Compound & Symmetry & Case & Theory & Volume [Å³/atom] & measured \\
\hline
KLiSbNbO6 & R3 & - & SevenNet-l3i5+D3(BJ) (machine-learned potential) & 12 & - \\
TaPt3 & Pmmn & under biaxial strain of -2% in the (001) plane & GGA-PBEsol & 15 & unstrained TaPt3 (Pmmn): volume 15.39 Å³/atom (diffraction) \\
Ge2Al2Se5 & P-3m1 & - & rVV10 & 23 & - \\
K4BiPO5 & Amm2 & - & rev-vdW-DF2 & 21 & - \\
Li3AuBr4 & I4/mmm & - & PET-OMat-S (machine-learned potential) & 22 & - \\
TiNiGeV & Pmn21 & - & GGA-PBEsol & 13 & - \\
tungsten trioxide & Pm-3m & +1% uniaxial deformation along [001] & GGA-PBE & 14 & unstrained WO3 (P21/c): volume 13.24 Å³/atom (diffraction) \\
SiTeO4 & Cmmm & under 15 GPa & PBE+D3(BJ) & 11 & - \\